## BaSrTe2 (R-3m), -1.5% uniaxial strain along [11-20]
PBEsol+D3 results
lowest optical phonon frequency at Γ (imaginary shown as negative): 85.67 1/cm

## Al2B2AsBi3 (C2)
r2SCAN results
remark: doubtful: the gap is so narrow that the bands may be inverted
conduction-band effective mass: 0.04 m_e

## Pb3SnF4Br4 (Cm, no. 8)
HSE06 results
calculated bandgap: 3.33 eV

## alpha-bismuth(III) telluride, -3% [11-20] uniaxial strain
GFN1-xTB (tight binding) results
V/N: 30.0 Å^3/atom
lab value: unstrained Bi2Te3 (R-3m): volume = 33.87 Å³/atom (diffraction)